Calculated properties

crystal, symmetry, system, theory, remark, result, observed
Sn7Ge9, P3m1, -, hybrid DFT (HSE06), -, ΔHf 0.1 eV atom⁻¹, -
SrPtO3, Imma, -, hybrid DFT (HSE06), -, computed band gap 1.4 eV, -
HfTiSe4, P2/m, -, vdW-DF2, -, cell volume per atom 27 Å^3/atom, -
Ta3W5, P4/mmm, -, DFT-LDA, doubtful: it includes the strain energy of another functional's geometry, ΔHf -0.1 eV atom⁻¹, -
Na2Ag2Al, Immm, -, HSE12s, -, minimum optical phonon frequency ω_min at the Γ point (imaginary modes negative) 58.06 1/cm, -
InCu2Sn4, R-3m, (11-20)-plane biaxial strain: +1%, DFT (r2SCAN), -, length of lattice vector c 28.17 Å; mass density 7.335 g/cm3; average nearest-neighbor distance 2.754 Å; minimum distance from In to its nearest neighbors 2.818 Å; longest In bond length in the first coordination shell 3.138 Å; strain component in the direction normal to (11-20) -1.047 %, -
HfPtAgCu, I-4m2, in the unit cell of HfPtPdCu, hybrid DFT (HSE06), -, "near-Fermi-level density of states (DOS, window half-width ≈ 0.2 eV) 0.275 states/eV per atom; average vF 4.470 10⁵ m/s", -
Ni3N, P6_322, -, WC, -, "near-Fermi-level density of states (DOS, window half-width ≈ 0.2 eV) 0.610 states/eV per atom", -
In3GaP3As, Pm, -, TM, -, cell volume per atom 25 Å^3/atom, -
α-SnSe, Pnma, -1.6% [100] uniaxial strain, hybrid DFT (HSE06), -, computed Eg (direct) 1.305 eV, "unstrained SnSe (orthorhombic layered Pmcn, Pnma): smallest direct gap 1.05 eV (300 K, polarised white-light reflection/transmission)"
NiAs-type MgTe, -, (0001)-plane biaxial strain: +0.5%, AM05, -, static relative permittivity 19, "unstrained MgTe (β, wurtzite, P63mc): static permittivity 6.1"
In2Y6Ga3Si, I4mm, -, SevenNet-l3i5 (machine-learned potential), -, ΔHf -0.6 eV atom⁻¹, -